Simulation summary

Task: estimate the r²SCAN+rVV10 result for Ra2AsBr in R-3m, #166.
Answer: energy of formation -1.76 eV/atom

Task: estimate the PBEsol result for half-Heusler MgNiSb in F-43m, #216.
Answer: energy of formation -0.42 eV/atom

Task: estimate the HSE06 result for Li3ClF6 in C2/m, #12.
Answer: energy of formation -1.98 eV/atom

Task: estimate the PBEsol result for BaV3O6(AsO3)(TeO3) in P63.
Answer: energy of formation -2.12 eV/atom

Task: estimate the r²SCAN result for LaTh4Ni2 in Cmmm, #65 (NSP calculation).
Answer: energy of formation -0.17 eV/atom

Q: What does r²SCAN+rVV10 give for antimony telluroiodide (SbTeI) in P3m1, #156?
A: The energy of formation is -0.26 eV/atom.
When SbTeI (C2/m) is measured, the formation enthalpy is -55.9 kJ/mol (at 298 K, by electromotive force measurements).

Q: What does r²SCAN give for AgNbMoO6 in P21, #4?
A: The energy of formation is -2.08 eV/atom.

Q: What does r²SCAN give for Li3GeO in P4/mmm, #123?
A: The energy of formation is -1.08 eV/atom.